DFT results

According to HSE06+D3(BJ), Cl1 Se1 V1 [P2_1/m, no. 11] (remark: doubtful: the cell isn't fully relaxed) has a largest spin moment on one atom of 1.987 μB. At the PBEsol+SOC level, Br5 Cl1 Rb2 V2 [Amm2, no. 38] (remark: not the ground state) shows a largest spin moment on one atom of 2.610 μB and a largest orbital moment on one atom, in size of 0.009 μB. According to DFT (PBEsol), Bi1 Mn2 O6 Y1 [R3, no. 146] (with the lattice vectors of Mg2YBiO6) has a largest spin moment on one atom of 3.629 μB. At the r2SCAN meta-GGA level, Bi2 I1 O4 Tm1 [P4/mmm, no. 123] shows a largest spin moment on one atom of 1.927 μB. At the r²SCAN+D3(BJ)-ATM level, Ir1 La6 O12 [R-3, no. 148] (+2.4% uniaxial strain parallel to [0001]) shows a largest spin moment on one atom of 1.399 μB, an energy relative to the unstrained cell of 4.266 meV/atom and a uniaxial stress, positive in tension of 3.477 GPa. According to HSE12s, Cs1 F6 Os1 [R-3m, no. 166] (under +3.6% shear between [1-100] and [11-20]) has a largest spin moment on one atom of 1.772 μB, an energy relative to the unstrained cell of 0.558 meV/atom and a shear stress of 0.256 GPa. At the r2SCAN meta-GGA level, Fe1 O3 Ti1 [Amm2, no. 38] shows a largest spin moment on one atom of 3.525 μB. As measured, Fe1 O3 Ti1 (ilmenite, R-3) has an ordered moment of 4 μB (for Fe). According to r²SCAN+SOC, Mg2NiO3 [Immm] has a largest spin moment on one atom of 1.615 μB and a largest orbital moment on one atom, in size of 0.078 μB. According to TM, beta-Co2As2O7 [C2/m, no. 12] (external pressure of 10 GPa) has a largest spin moment on one atom of 2.667 μB. According to HSE06 hybrid DFT, Ce1 Rb1 S2 [R-3m, no. 166] has a largest spin moment on one atom of 0.985 μB. At the DFT (PBEsol) level, Cl3 Rb1 V1 [P6_3/mmc, no. 194] (remark: not the ground state) shows a largest spin moment on one atom of 2.007 μB. In experiments on Cl3 Rb1 V1 (P63/mmc), the ordered moment is 2.31 μB (for V, neutron diffraction). According to HSE12s, Au1 Co1 Na2 O4 [Cm, no. 8] (under biaxial strain of +0.75% in the (100) plane) has a largest spin moment on one atom of 1.846 μB, an energy relative to the unstrained cell of 0.505 meV/atom and a mean in-plane stress, positive in tension of 0.755 GPa. At the PBEsol+U level, MnTiF6 [Fm-3m] (-1% uniaxial strain along [111]) shows a largest spin moment on one atom of 4.247 μB, an energy relative to the unstrained cell of 0.111 meV/atom and a uniaxial stress, positive in tension of -0.210 GPa. According to HSE06 hybrid DFT, Ba2 O6 Ru1 Zn1 [Fm-3m, no. 225] (+2% [111] uniaxial strain, lateral dimensions fixed) (remark: not the ground state; doubtful: the cells may be in different spin or electronic states, so their differences needn't come from the stated change) has a largest spin moment on one atom of 1.277 μB and a uniaxial stress, positive in tension of 4.296 GPa. At the r2SCAN meta-GGA level, Ce2 O2 Te1 [P-3m1, no. 164] shows a largest spin moment on one atom of 0.954 μB. At the DFT-LDA level, CdMnS2 [Pmm2] (remark: not the ground state) shows a largest spin moment on one atom of 4.507 μB. At the HSE06 hybrid DFT level, MgCuZn2O4 [Pmm2] shows a largest spin moment on one atom of 0.717 μB. According to r²SCAN+rVV10, tetragonal copper nitroprusside (FeCuC5N6O) (+2.4% (001) biaxial strain, out-of-plane dimension fixed) has a largest spin moment on one atom of 0.746 μB, an energy relative to the unstrained cell of 11.57 meV/atom and a mean in-plane stress, positive in tension of 3.720 GPa. At the AM05 level, Cl1 Fe1 O6 Rb1 [P312, no. 149] shows a largest spin moment on one atom of 1.603 μB. At the DFT (PBEsol) level, Ba3 Mn2 O8 [R-3m, no. 166] shows a largest spin moment on one atom of 1.434 μB. At the LDA+U level, Cd2 Mn1 S3 [P6_3mc, no. 186] (remark: not the ground state) shows a largest spin moment on one atom of 4.535 μB. According to HSE06 hybrid DFT, KCoO2 [P4/nmm] (+1% biaxial strain in the (001) plane) (remark: not the ground state) has a largest spin moment on one atom of 2.919 μB, an energy relative to the unstrained cell of 1.685 meV/atom and a mean in-plane stress, positive in tension of 1.846 GPa. According to HISS, TiAgF6 [P-1] (+1.5% biaxial strain in the (001) plane) has a largest spin moment on one atom of 0.768 μB, an energy relative to the unstrained cell of 0.342 meV/atom and a mean in-plane stress, positive in tension of 0.162 GPa. According to PBEsol+U, Mn2 O6 Ti1 [P-31m, no. 162] (remark: not the ground state) has a largest spin moment on one atom of 2.993 μB. According to DFT (PBEsol), Al1 F5 Mn1 [Immm, no. 71] (+2.4% (100) biaxial strain, out-of-plane dimension fixed) has a largest spin moment on one atom of 4.335 μB, an energy relative to the unstrained cell of 10.62 meV/atom and a mean in-plane stress, positive in tension of 5.473 GPa. Experiment gives unstrained Al1 F5 Mn1 (phase not stated) an ordered moment of 4.05 μB (for Mn, 1.2 K). At the HSE12 level, Ba2 Mn2 O8 Sr1 [R-3m, no. 166] (under biaxial strain of -1.5% in the (0001) plane) shows a largest spin moment on one atom of 1.660 μB, an energy relative to the unstrained cell of 2.921 meV/atom and a mean in-plane stress, positive in tension of -2.123 GPa. According to r²SCAN+D3(BJ), OsHCl6 [C2/m] (at 2 GPa) (remark: doubtful: differences from other cells or methods may come from unequal k-meshes, smearings or other settings) has a largest spin moment on one atom of 1.605 μB. According to HSE06 hybrid DFT, F6 Fr1 Ru1 [R-3m, no. 166] has a largest spin moment on one atom of 1.899 μB. At the HSEsol level, Au2 Co1 Ir1 Sr8 [I4/mmm, no. 139] (remark: doubtful) shows a largest spin moment on one atom of 2.123 μB. At the r2SCAN meta-GGA level, Ba2 La1 O6 Ru1 [P-1, no. 2] (under biaxial strain of +0.5% in the (100) plane) (remark: not the ground state) shows a largest spin moment on one atom of 1.822 μB, an energy relative to the unstrained cell of 0.422 meV/atom and a mean in-plane stress, positive in tension of 0.861 GPa. Experiment gives unstrained Ba2 La1 O6 Ru1 (P-1) an ordered moment of 1.96 μB (powder, for Ru, neutron diffraction). At the rVV10 level, Ga2 Ni1 O4 [P-3m1, no. 164] (remark: doubtful) shows a largest spin moment on one atom of 1.541 μB. At the DFT (PBEsol) level, CdMn2SnO6 [R3] (on the lattice of ZnMn2SnO6) shows a largest spin moment on one atom of 3.664 μB.